According to GGA-PBEsol, KYCrO3 (Imm2) (remark: not the ground state) has a mass density of 4.797 g cm⁻³, an average nearest-neighbor distance of 2.066 angstrom, a lattice parameter a of 3.392 angstrom, a b lattice parameter of 3.813 angstrom, a lattice parameter c of 12.21 angstrom and an average of the 4 shortest interatomic distances from the Cr site of 1.948 angstrom. According to MEAM (force field), wurtzite AlN (P63mc) (+0.8% biaxial strain in the (11-20) plane) (remark: without LO-TO splitting) has a highest optical phonon frequency at Γ of 797 cm-1. Experimentally, AlN (F-43m) has a highest zone-centre phonon of 646 cm⁻¹ (film, infrared spectroscopic ellipsometry). According to GGA-PBE, WMn (P4/mmm) has a calculated E_gap of 0.00 eV. At the LDA level, Ta3Nb2C5 (C2/m) (+2% uniaxial strain along [010], other dimensions held) shows a DOS near E_F (about ±0.2 eV) of 0.331 states/eV per atom, an elastic strain energy of 8.379 meV per atom and a uniaxial stress (tension positive) of 12.10 GPa. At the GGA-PBEsol level, CaHfMoO6 (P312) shows an electron effective mass of 1.66 m_0. At the GGA-PBEsol level, FeCoPtNi (Pmmm) shows a DOS near E_F (about ±0.2 eV) of 0.728 states/eV per atom, an average band velocity magnitude at E_F of 3.407 10⁵ m/s, a spin polarization near E_F of -47.19 % and a maximum local spin moment of 2.885 Bohr magnetons. According to LDA, monoclinic Cu₂GaAlO₄ (P2/m) (remark: doubtful) has an orientationally averaged effective hole mass (harmonic average) of 1.016 m_0. At the GGA-PBE level, orthorhombic GaAl₂Sb₃ (Imm2) (-1% uniaxial strain parallel to [010]) shows a d_max from Ga to its first coordination shell of 2.694 angstrom and a mean transverse strain ε_trans of 0.234 %. At the GGA-PBEsol level, trigonal CdZn₃Te₄ (P3m1) (+1.2% (0001) biaxial strain) (remark: doubtful) shows a static ε_r of 11.7. According to MACE-MPA-0 (machine-learned potential), berlinite (AlPO4) (P3121) (-2.4% biaxial strain in the (11-20) plane) has a cell volume per atom of 13.3 Å³/atom. Experimentally, unstrained AlPO4 (P3121) has a volume of 12.89 Å³/atom (diffraction). According to rev-vdW-DF2, monoclinic PbCdSe₂ (Cm) (remark: doubtful: the gap is so narrow that the bands may be crossed or inverted) has a calculated E_g^dir of 1.022 eV. According to PET-MAD-S 1.6 (machine-learned potential), NbTi3Si2Ge2 (Pm) (+3% biaxial strain in the (001) plane, other dimensions held) has an elastic strain energy of 22.76 meV per atom and a mean in-plane stress (negative in compression) of 7.146 GPa. According to GGA-PBE, trigonal Mg₂ZnO₃ (P3̄m1) (+1% uniaxial strain parallel to [0001]) has a cell volume per atom of 9.8 Å³/atom. According to r²SCAN, orthorhombic FeVO₄ (Cmcm) (+1.5% shear, axes [001] and [010]) (remark: not the ground state) has a calculated E_gap of 0.80 eV. In the lab, unstrained FeVO4 (phase I, P-1) shows a band gap of 2.1 eV. According to PBE+D3(BJ), trigonal Ga₈TeSe₇ (P3m1) (+0.5% uniaxial strain parallel to [112̄0]) has a cell volume per atom of 25.2 Å³/atom. At the HSE level, PbZnS2 (P3m1) shows a calculated E_gap of 1.33 eV. According to GGA-PBEsol, HfTi2SiO8 (Pmm2) has an electron effective mass of 0.78 m_0. At the GGA-PBE level, rhombohedral YZnGaO₄ (R3m) (+0.8% (101̄0) biaxial strain) shows an electron effective mass of 0.33 m_0. At the LDA level, nevskite (BiSe) shows a cell volume per atom of 28.2 Å³/atom. Experiment gives BiSe (Fm-3m) a volume of 26.87 Å³/atom (diffraction). At the PBE0@PBE level, sinoite (Si₂N₂O) (+1% (100) biaxial strain) shows a calculated E_gap of 7.16 eV. According to PET-OMat-S (machine-learned potential), monoclinic NbTaAl₆ (C2/m) (+1% (001) biaxial strain) has an elastic strain energy of 2.556 meV per atom and a mean in-plane stress (negative in compression) of 2.481 GPa. At the GGA-PBEsol level, HfSe2 (P42/mnm) (remark: without LO-TO splitting) shows a highest optical phonon frequency at Γ of 248 cm-1. At the r²SCAN level, trigonal ScInAlN₃ (P3m1) (P3m1 site ordering, fraction of unlike pairs = 17%) shows a mass density of 5.887 g cm⁻³, an average nearest-neighbor distance of 2.179 angstrom, a lattice parameter a of 3.121 angstrom and a lattice parameter c of 30.60 angstrom. At the GGA-PBEsol level, NaLaZr2O6 (Fm-3m) shows a calculated E_gap of 2.50 eV. At the rev-vdW-DF2 level, monoclinic Sc₄SeTe₅ (Cm) (pressurized to 4 GPa) shows a cell volume per atom of 25.1 Å³/atom. According to HSE, a sheet of HfTiS2Se2 has a calculated E_g^dir of 0.920 eV. At the GGA-PBE level, orthorhombic MoO₂ (Pbcn) (pressurized to 5 GPa) shows a calculated E_gap of 0.00 eV. At the CHGNet 0.3.0 (machine-learned potential) level, NaO4I (I41/a) (+2.4% uniaxial strain along [110]) (remark: without LO-TO splitting) shows a highest optical phonon frequency at Γ of 754 cm-1. Measurements on unstrained NaO4I (I41/a) find a highest zone-centre phonon of 847.3 cm⁻¹ (powder, 293 K, Raman). At the PBE0@PBE level, rhombohedral InGaO₃ (R32) shows a calculated E_gap of 3.62 eV. Measurements on InGaO3 (β-Ga2O3 type, C2/m) find a band gap of 3.3 eV (approximate). According to PET-OMat-S (machine-learned potential), α-Hf has a lowest zone-center optical phonon frequency (negative if imaginary) of 73.17 cm-1. At the LDA level, Fe3Ni5 (Pmm2) (-1% biaxial strain in the (001) plane) shows a net spin moment of 1.34 μ_B/atom. At the MACE-MPA-0 (machine-learned potential) level, Fe4GeSi3 (R3) (+2% biaxial strain in the (0001) plane) shows an elastic strain energy of 9.898 meV per atom and a mean in-plane stress (negative in compression) of 6.723 GPa.